DFT results

[GFN1-xTB (tight binding)] gallium mononitride, +1.5% biaxial strain in the (11-20) plane (remark: without LO-TO splitting): highest-frequency Γ mode without LO–TO splitting = 442 cm⁻¹ [measured: unstrained GaN (P63mc): highest zone-centre phonon 692 cm⁻¹ (300 K, inelastic x-ray scattering)]
[DFT (PBEsol)] monoclinic WO3 [P21/c], -1.2% biaxial strain in the (100) plane: strain perpendicular to the (100) plane = 0.473 %
[PET-OMat-S (machine-learned potential)] GaAl2 [P-3m1], -1.2% biaxial strain in the (0001) plane: wavenumber of the lowest-lying optical phonon at the Brillouin zone centre (negative if imaginary) = 60.01 cm⁻¹
[HSE06 hybrid DFT] Ag2 F5 Li3 [No. 71], +1.6% biaxial strain in the (001) plane: calculated minimum direct band gap = 3.105 eV
[DFT (PBEsol)] Sr2HfFeO6 [Fm-3m], +0.8% biaxial strain in the (001) plane: density of electronic states g(E) within roughly 0.2 eV on either side of the Fermi level = 0.375 states/eV per atom, spin polarisation in the vicinity of the Fermi level = -100 %, largest single-site spin moment (m_max) = 1.660 μ_B
[DFT (PBE)] Cr6 Ge6 Sc1 [No. 191]: largest single-site spin moment (m_max) = 0.000 μ_B
[PW91] Ag3AuCu2Sn2 [Pm]: ΔH_f = 0.05 eV per atom
[MACE-MPA-0 (machine-learned potential)] ordered In0.75Ga0.25Te [No. 97], -0.8% uniaxial strain along [001]: energy relative to the unstrained structure = 0.301 meV atom⁻¹, σ (uniaxial, tension positive) = -0.374 GPa
[r²SCAN+rVV10] Ni1 O3 Sb1 [No. 99]: calculated band gap = 0.00 eV
[rSCAN] tribarium tungstate [No. 148] (remark: doubtful: it includes the strain energy of another functional's geometry): ΔH_f = -2.84 eV per atom
[DFT (PBEsol)] L12 AlPt3: crystallographic density D_x = 17.51 g/cm^3, avg. NN distance r_NN = 2.738 Å, unit-cell parameter a = 3.872 Å, average Al-site bond length (12 nearest neighbors) = 2.738 Å [measured: a = 3.876 Å (Cu3Au type); AlPt3 (phase not stated): density 17.453 g/cm³ (X-ray)]
[DFT (PBEsol)] tetragonal hafnium dioxide: calculated minimum direct band gap = 4.675 eV [measured: HfO2 (monoclinic, P21/c): smallest direct gap 5.61 eV (powder, 300 K, diffuse reflectance)]